Computed values

In experiments on GdCo3B2 (P6/mmm), the volume is 11.15 Å³/atom (diffraction). We ran SevenNet-l3i5 (machine-learned potential) on GdCo₃B₂ (P6/mmm) and found that its volume per atom is 11.0 Å^3/atom. We ran DFT-PBE on MnFePtCo (Pmmm) and found that its volume per atom is 12.6 Å^3/atom. We ran EAM (force field) on Fe₆Co₅Ni (Cmmm) (-0.5% biaxial strain in the (001) plane) and found that its volume per atom is 11.4 Å^3/atom. We ran DFT-PBEsol on GaAl₄Sb₅ (Cm) and found that its volume per atom is 29.2 Å^3/atom. We ran DFT-PBE on MoHfP₂ (P-3m1) (+2.4% uniaxial strain along [11-20]) and found that its volume per atom is 16.3 Å^3/atom. We ran DFT-PBE on MgCdZn2O4 (P3m1) and found that its volume per atom is 13.4 Å^3/atom. Measurements on NaBiO3 (R-3) at ambient pressure find a volume of 14.31 Å³/atom (diffraction). We ran DFT-PBEsol on ilmenite sodium metabismuthate (R-3) (at 6 GPa) and found that its volume per atom is 13.6 Å^3/atom. When HoMnB₄ (Pbam) is calculated with DFT-PBE, the volume per atom is 9.5 Å^3/atom.